DFT results

H2CdSiO4 (Pm) by GW (G0W0@PBEsol) → computed energy gap 4.16 eV
rhombohedral Mo1 Ni1 (R-3m, #166) by PBEsol → atomic volume 13.0 Å3/atom
cubic Mg2 Nd1 Sm1 (Fm-3m, #225), at the lattice parameters of Li2SmNd by r²SCAN → magnetic moment per atom 2.63 μB/atom
tetragonal Al1 B1 P2 (P-4m2, #115), shear strain of +3% between the [110] and [001] directions by PBE+rVV10L → computed direct gap E_g,dir 0.647 eV
hexagonal Ba2 Cl3 Hf2 P3 (P-6m2, #187), (0001) in-plane biaxial strain of -3% by PBEsol → lattice parameter a 6.486 Å, c-axis lattice parameter 6.225 Å, density 6.084 g/cm^3, avg. NN distance r_NN 2.705 Å, shortest Hf nearest-neighbour distance 2.540 Å, longest Hf–neighbour distance in the first coordination sphere 2.749 Å
trigonal Ba3 O9 Ti2 Zr1 (P-3m1, #164) by PBE → computed direct gap E_g,dir 2.330 eV
Cu (Fm-3m) by LDA → N(E) within ~0.2 eV of E_F 0.279 states/eV per atom, average electron speed at the Fermi level 11.48 10⁵ m/s, VRH shear modulus G 71.25 GPa, Hill-averaged Young's modulus 191.2 GPa, c11 247.9 GPa, c12 177.8 GPa; vs measured: shear modulus 46 GPa (fcc), Young's modulus 130 GPa (soft), C11 166.1 GPa (fcc, single crystal, 298 K), C12 121.4 GPa (single crystal, 300 K)
YPtSb (F-43m), +1% biaxial strain in the (001) plane by PBEsol (remark: without LO-TO splitting) → ω_max(Γ) 187 cm-1